PBEsol+SOC run on InAlN2 (space group P-6m2) finished: calculated smallest direct gap = 1.478 eV; vs measured: Al0.5In0.5N (alloy, wurtzite, P63mc): optical gap 2.56 eV (film, sputtered on sapphire, degenerate n-type 10^20-10^21 cm-3, Burstein-Moss shifted)
GGA-PBE run on LiAgCl2 (space group Pmn21) finished: harmonic mean of the directional hole effective masses = 1.941 mₑ, Hill shear modulus = 5.87 GPa, VRH Young's modulus = 16.29 GPa, Poisson's ratio (Hill) = 0.388, longitudinal sound velocity vl (polycrystalline) = 3.163 km/s
PBE0 run on rhombohedral ordered PbTe0.5S0.5 (space group #166) finished: calculated Eg = 1.6 eV
SevenNet-l3i5 (machine-learned potential) run on tetragonal CaZrO3 (space group #99) finished: single-crystal elastic constant C44 = 0.77 GPa, Poisson's ratio (Hill) = 0.409
GGA-PBE run on HfZrAs2P2 (space group Pm) finished: shortest As nearest-neighbour distance = 2.561 Å, largest As–ligand distance in the first coordination shell = 2.950 Å
revPBE run on rhombohedral ScGaO3 (space group #155) finished: calculated Eg = 3.5 eV
TPSS run on α-NaS finished: calculated Eg = 1.1 eV
r2SCAN+D3(BJ) run on zinc-blende ZnS (space group F-43m) (remark: without LO-TO splitting) finished: top zone-centre optical mode = 284 cm⁻¹; vs measured: highest zone-centre phonon 277 cm⁻¹ (Raman scattering at room temperature)
GGA-PBEsol run on zinc-blende CdS (space group #216), -1% uniaxial deformation along [001] (remark: without LO-TO splitting) finished: top zone-centre optical mode = 236 cm⁻¹; vs measured: CdS (F-43m): highest zone-centre phonon 246 cm⁻¹ (film, 4.1 nm, 100 K, in situ resonant Raman)
SCAN run on monoclinic ScLuAl2S6 (space group #14) finished: effective mass of electrons = 1.32 mₑ
GGA-PBE run on InGaS2, sheet, on the lattice of InGaSe2 finished: electron affinity (EA) = 5.1 eV
GGA-PBEsol run on Fe6PtNi (space group P4/mmm) finished: electronic density of states near the Fermi level (within about 0.2 eV) = 0.995 states/eV per atom, near-EF spin polarization = -54.73 %, largest local magnetic moment (spin contribution) = 2.684 μB
r²SCAN run on B20 CoSi, (001) in-plane biaxial strain of -2% finished: mean atomic volume = 10 Å³ per atom
r²SCAN run on NiSi2 (space group Fm-3m), -3% uniaxial strain along [110] finished: electronic density of states near the Fermi level (within about 0.2 eV) = 0.272 states/eV per atom, mean Fermi speed = 6.510 10⁵ m/s
GGA-PBEsol run on trigonal YScAl2O6 (space group #164) finished: mean atomic volume = 11 Å³ per atom
LDA run on trigonal Pd3TeSe5 (space group #157) finished: calculated Eg = 0.0 eV